Computed values

We ran GGA-PBEsol on Fe5GaZn2 (P4/mmm) and found that its atomic volume is 11.8 Å^3/atom.
When ScCr2AlO6 (R3) (-0.8% uniaxial strain along [0001]) is calculated with LDA+U, the atomic volume is 9.5 Å^3/atom.
We ran r2SCAN+rVV10 on LuFeC2 (P4/nmm) and found that its atomic volume is 10.9 Å^3/atom.
When trigonal BaPtBiO6 (P312, #149) is calculated with r²SCAN, the atomic volume is 16.5 Å^3/atom.
When triclinic C5H10N2O7P2 (P-1, #2) (external pressure of 6 GPa) is calculated with HSE06+D3, the atomic volume is 7.7 Å^3/atom. Experiment gives C5H10N2O7P2 (P-1) at ambient pressure a volume of 9.14 Å³/atom (298 K, diffraction).
When rhombohedral In2S2Te (R3m, #160) (-2.25% [0001] uniaxial strain) is calculated with rev-vdW-DF2, the atomic volume is 24.9 Å^3/atom.
When rhombohedral Ca2FePtO6 (R-3, #148) is calculated with r²SCAN, the atomic volume is 11.3 Å^3/atom.
We ran PET-OMat-S (machine-learned potential) on Hg3SeTe2 (I-4m2) (at 6 GPa) and found that its atomic volume is 30.8 Å^3/atom.